Calculated properties

| formula | symmetry | functional | result | measured |
|---|---|---|---|---|
| NiIn₂ | Fddd, orthorhombic | r2SCAN | unscreened free-carrier plasma energy ħω_p 5.08 eV; minimum unscreened plasma energy over polarizations 4.61 eV; lowest-energy plasmon 12.46 eV; solar-weighted absorptance of an optically thick sample 35 %; light transmittance τv of a 10 nm layer 21 %; spectral width of the hyperbolic regime 0.00 eV | - |
| Ti₂Ge | I4/mcm, tetragonal | r2SCAN | unscreened free-carrier plasma energy ħω_p 3.38 eV; minimum unscreened plasma energy over polarizations 2.65 eV; lowest-energy plasmon 17.90 eV; solar-weighted absorptance of an optically thick sample 45 %; light transmittance τv of a 10 nm layer 25 %; spectral width of the hyperbolic regime 0.00 eV | - |
| bilayer lanthanum nickelate-2222 | Cmcm, orthorhombic | r2SCAN+U | unscreened free-carrier plasma energy ħω_p 1.87 eV; minimum unscreened plasma energy over polarizations 0.31 eV; lowest-energy plasmon 1.26 eV; transparency bandwidth above the plasmon resonance 0.00 eV; solar-weighted absorptance of an optically thick sample 81 %; light transmittance τv of a 10 nm layer 87 % | plasma energy 0.478 eV (in the basal plane, 150 K, ab-plane reflectivity) |
| Y₂Pd₃Cu₂ | C2/m, monoclinic | r2SCAN | unscreened free-carrier plasma energy ħω_p 3.92 eV; minimum unscreened plasma energy over polarizations 3.26 eV; lowest-energy plasmon 8.43 eV; quasi-static Q_LSPR (−ε1/ε2) at 633 nm 0.36; solar-weighted absorptance of an optically thick sample 38 %; light transmittance τv of a 10 nm layer 33 % | - |
| TaV₂Sb | P4₂/mmc, tetragonal | r2SCAN | unscreened free-carrier plasma energy ħω_p 1.95 eV; lowest-energy plasmon 20.41 eV; solar-weighted absorptance of an optically thick sample 40 %; light transmittance τv of a 10 nm layer 15 %; spectral width of the hyperbolic regime 0.00 eV; mean imaginary part of the interband dielectric function from 800 to 2500 nm 47 | - |
| SrNi₂In | R3̄m, rhombohedral | r2SCAN | unscreened free-carrier plasma energy ħω_p 4.88 eV; minimum unscreened plasma energy over polarizations 2.42 eV; lowest-energy plasmon 11.08 eV; quasi-static Q_LSPR (−ε1/ε2) at 633 nm 0.14; solar-weighted absorptance of an optically thick sample 43 %; light transmittance τv of a 10 nm layer 36 % | - |
| TiTaCrIr | F-43m | r2SCAN | unscreened free-carrier plasma energy ħω_p 3.01 eV; lowest-energy plasmon 14.95 eV; solar-weighted absorptance of an optically thick sample 39 %; light transmittance τv of a 10 nm layer 11 %; mean imaginary part of the interband dielectric function from 800 to 2500 nm 37 | - |
| Pd2AuZn | Fm-3m | r2SCAN | unscreened free-carrier plasma energy ħω_p 5.74 eV; quasi-static Q_LSPR (−ε1/ε2) at 633 nm 0.37; solar-weighted absorptance of an optically thick sample 36 %; light transmittance τv of a 10 nm layer 27 %; mean imaginary part of the interband dielectric function from 800 to 2500 nm 28 | - |